Simulation summary

With DFT-LDA, we obtain for cubic Laves phase Al₂Lu in Fd3̄m, cubic a volume of 18.2 Å³/atom.
With LAK, we obtain for Sm2O3 in C2/m a volume of 15.4 Å³/atom. When Sm2O3 (C2/m) is measured, the volume is 14.97 Å³/atom (diffraction).
With HSE, we obtain for alpha-moly disilicide a volume of 13.2 Å³/atom. Experimentally, it has a volume of 13.42 Å³/atom (diffraction).
Calculations on B19 TiPt in Pmma with GGA-PBE yield a volume of 15.7 Å³/atom. In experiments on TiPt (Pm-3m), the volume is 16.26 Å³/atom (diffraction).
Calculations on Ba3NiSb2O9 in P63mc with revPBE yield a volume of 14.8 Å³/atom. In experiments on it, the volume is 14.15 Å³/atom (diffraction).
With PBE+D3, we obtain for hcp zinc metal in P6₃/mmc, hexagonal a volume of 14.2 Å³/atom. As measured, it has a volume of 15.21 Å³/atom (diffraction).
With HSE, we obtain for caesium tin iodide in Pnma, orthorhombic (remark: it relaxed far from the starting structure) a volume of 47.8 Å³/atom. In experiments on CsSnI3 (Pnma), the volume is 43.59 Å³/atom (300 K, diffraction).
With HSE06+D3, we obtain for chromous sulfide in C2/c, monoclinic (remark: D3 may have made this false) a volume of 16.1 Å³/atom. Experimentally, CrS (P63/mmc) has a volume of 14.81 Å³/atom (diffraction).
With RPBE, we obtain for Zn₂MoO₇Te in P2₁, monoclinic (remark: it relaxed far from the starting structure) a volume of 19.7 Å³/atom. As measured, it has a volume of 14.14 Å³/atom (293 K, diffraction).
With PBE+D3, we obtain for cesium palladium selenide (Cs₂PdSe₈) in I4₁/acd, tetragonal a volume of 32.6 Å³/atom.
With r2SCAN+D4, we obtain for alpha-Zn3P2 in P42/nmc a volume of 18.0 Å³/atom. Experimentally, it has a volume of 18.59 Å³/atom (diffraction).
Calculations on rock-salt YN in Fm-3m with HSE06+D3 yield a volume of 14.1 Å³/atom. As measured, YN (Fm-3m) has a volume of 14.50 Å³/atom (diffraction).